Calculated properties

At the HSE06 level, PbGeBr$_4$ (space group #10) shows a computed band gap of 2.99 eV.

At the HSE06+D3(BJ) level, C$_5$H$_4$F$_2$OS$_2$ (space group #15) shows a lowest optical phonon at the zone centre (negative if imaginary) of 46.21 cm⁻¹.

According to r2SCAN, V$_2$CrRh$_5$ (space group #44) (remark: doubtful) has a density of 10.29 g/cm³, a mean distance to the nearest neighbour of 2.624 Å, a lattice constant a of 5.416 Å, a lattice constant b of 8.587 Å and a lattice constant c of 9.273 Å.

According to PET-OMat-S (machine-learned potential), Pb3SnSe2Te2 (space group P4/mmm) (+0.75% uniaxial strain along [110]) has an energy relative to the unstrained cell of 0.527 meV/atom and a uniaxial stress, positive in tension of 0.699 GPa.

According to r²SCAN+D3(BJ), C$_7$H$_4$I$_2$Se (space group #11) (in the C$_7$H$_4$Br$_2$Se lattice) (remark: doubtful) has an electron effective mass of 1.53 electron masses.

At the r²SCAN+D3(BJ) level, C$_{10}$H$_{12}$P$_2$O$_4$ (space group #2) shows a hole mass (harmonic mean over directions) of 2.110 m_e.

According to rVV10, C5H6N2O5 (space group P-1) (at 3 GPa) has a lattice constant a of 5.639 Å, a lattice constant b of 6.280 Å, a lattice constant c of 8.980 Å, a density of 1.997 g/cm³, a mean distance to the nearest neighbour of 1.125 Å and a shortest distance from N to its first shell of neighbours of 1.043 Å. Experiment gives C5H6N2O5 (P-1) a = 5.899, b = 6.929, c = 9.592 Å (single crystal, 298 K, single-crystal X-ray diffraction, on the paper's own axes).

According to r2SCAN, RuPd$_2$Au$_6$ (space group #71) has a density of 16.53 g/cm³, a mean distance to the nearest neighbour of 2.834 Å, a lattice constant a of 4.047 Å, a lattice constant b of 8.610 Å, a lattice constant c of 8.625 Å and a mean distance from the Au site to its 12 nearest neighbours of 2.871 Å.